Crystal	Symmetry	Functional	Cell volume per atom [Å³ per atom]	expt.
orthorhombic H4Li2Mg	Pbam	r²SCAN	9.4	-
AcVO4	I41/a	r²SCAN	14.5	-
NaCl-type SeSn	-	r2SCAN+rVV10	26.8	volume 27.27 Å³/atom (diffraction)
Ca2VO3	P-3m1	HSE	12.3	-
wurtzite GaP	P63mc	r2SCAN+rVV10	20.1	GaP (F-43m): volume 20.24 Å³/atom (diffraction)
rhombohedral F6K4Mn	R-3c	r2SCAN+U	17.0	-
triclinic RbS4Se	P-1	r2SCAN+rVV10	27.9	-
AlNaO6Si2 jadeite	-	r²SCAN	10.1	volume 10.03 Å³/atom (139 K, diffraction)
KMn2N2	I4/mmm	r²SCAN	15.1	-
monoclinic N6Ta3Y	P21/m	r²SCAN	11.3	-
orthorhombic AlCoSc	Amm2	r²SCAN	15.6	-
monoclinic K2Cu(C2O4)2·4H2O	P21/c	r2SCAN+rVV10	10.4	-
Ti3GeC2	P63/mmc	r²SCAN	12.3	-
trigonal Bi2SiTh3	P-3m1	r²SCAN	32.0	-
Rb3OCl	Pnma	r²SCAN	29.6	-
Ag2CdSiTe4	I-42m	r2SCAN+rVV10	31.0	-
tetragonal ordered InAs0.25P0.75	I-42m	r²SCAN	26.4	-
cubic Br3CaCs	-	r2SCAN+rVV10	36.2	-
hexagonal Al3Mn	P-6m2	r²SCAN	14.9	-
rhombohedral In3S6Y	R3	r²SCAN	23.1	-
hexagonal PdSbSc	P63/mmc	r²SCAN	20.4	-
tetragonal CaO4S	I41/a	r²SCAN	11.4	CaO4S (Cmcm): volume 12.73 Å³/atom (diffraction)
half-Heusler FeSbTi	-	r²SCAN	18.0	-
monoclinic YPO4·2H2O	C2/c	HSE06+D3	9.4	-